First-principles data

- Pb₅S₂SeTe₂ [C2/m]: HSE06 hybrid DFT calculated Eg (direct) 0.967 eV, directional harmonic mean hole mass ⟨1/mh*⟩⁻¹ 0.162 m₀
- GaAl₂N₃ [Imm2]: TASK calculated Eg (direct) 4.653 eV; vs experiment: GaAl2N3 (alloy, P63mc): band gap = 4.87 eV (film, optical transmittance and reflectance)
- K₂AlGaTe₄ [I4̄2m]: HSE06 hybrid DFT calculated Eg (direct) 2.072 eV, directional harmonic mean hole mass ⟨1/mh*⟩⁻¹ 0.587 m₀, G_Hill 11.76 GPa, Hill-averaged Young's modulus 29.16 GPa, stiffness matrix element C11 29.70 GPa, stiffness matrix element C12 12.26 GPa
- NaYIn₂Br₆ [R3]: DFT-LDA calculated Eg (direct) 3.007 eV
- GeBi2Se4 [R-3m], at 1.5 GPa: r2SCAN+rVV10 calculated Eg (direct) 0.505 eV
- GaBP₂ [R3m], +3% (0001) biaxial strain, out-of-plane dimension fixed: r2SCAN50 calculated Eg (direct) 4.057 eV
- CuInTe₂ (copper indium telluride) [I4̄2d]: HSE06 hybrid DFT calculated Eg (direct) 1.032 eV; vs experiment: band gap = 0.96 eV (chalcopyrite, 300 K)
- YSc₄GaN₆ [P3̄m1]: vdW-DF-C09 calculated Eg (direct) 1.063 eV
- NaCaLaBr₆ [P3], under biaxial strain of -1.5% in the (112̄0) plane: SCAN0 calculated Eg (direct) 5.997 eV
- 1T-platinum disulfide: M06-SX calculated Eg (direct) 1.853 eV
- SiO₂ (silica) [P2₁/c], under biaxial strain of -1.6% in the (001) plane: r2SCAN meta-GGA calculated Eg (direct) 6.386 eV; vs experiment: unstrained SiO2 (P42/mnm): optical gap = 8.75 eV (single crystal, 290 K, optical absorption threshold)
- BaCa₂SeO₆ [R3̄], +2% (0001) biaxial strain, out-of-plane dimension fixed: r2SCAN+D4 calculated Eg (direct) 3.268 eV
- YInS₃ [Cmc2₁]: HSE06+D3(BJ) calculated Eg (direct) 2.822 eV, directional harmonic mean hole mass ⟨1/mh*⟩⁻¹ 0.563 m₀, G_Hill 18.32 GPa, Hill-averaged Young's modulus 48.04 GPa, VRH Poisson's ratio 0.311
- anatase hafnium oxide, 3 GPa: r2SCAN-L calculated Eg (direct) 4.979 eV; vs experiment: HfO2 (phase not stated) at ambient pressure: smallest direct gap = 5.9 eV
- MgGa₂SiN₄ [I4̄2m]: evGW@r2SCAN calculated Eg (direct) 5.112 eV
- Mg2AgInSe4 [I-42m]: LDA (VWN) calculated Eg (direct) 0.984 eV
- LiInTe₂ (lithium indium telluride) [P3m1]: HSE03 calculated Eg (direct) 1.398 eV; vs experiment: LiInTe2 (tetragonal, I-42d): band gap = 1.5 eV (direct)
- LiSnF3 [R3m]: DD-r2SCANH calculated Eg (direct) 6.592 eV
- GaAl₂P₂As [I4̄m2], +4.5% uniaxial strain parallel to [110]: rSCAN calculated Eg (direct) 1.780 eV
- SrCu₂O₂ [I4₁/amd], +1.5% (001) biaxial strain, out-of-plane dimension fixed: r2SCAN meta-GGA calculated Eg (direct) 2.127 eV; vs experiment: unstrained SrCu2O2 (I41/amd): band gap = 3.3 eV
- AlB₂P₂As [Imm2]: DFT (PBEsol) (remark: doubtful: the gap is so narrow that the bands may be crossed or inverted) calculated Eg (direct) 0.198 eV
- HgSb₂Se₂Cl₂ [C2/m], +2.4% (001) biaxial strain, out-of-plane dimension fixed: GW (G0W0 from PBE) calculated Eg (direct) 1.795 eV
- Sc₅InN₆ [P2/m]: r2SCAN meta-GGA calculated Eg (direct) 0.913 eV
- Cl₃F [Cmc2₁], 2 GPa: PBEsol+D3 calculated Eg (direct) 1.822 eV